AuPClF3 (Pnma): calculated and measured properties

### Volume
| source | value | notes |
|---|---|---|
| r2SCAN+rVV10 | 17.93 Å³/atom | calculated |
| experiment | 19.26 Å³/atom | diffraction |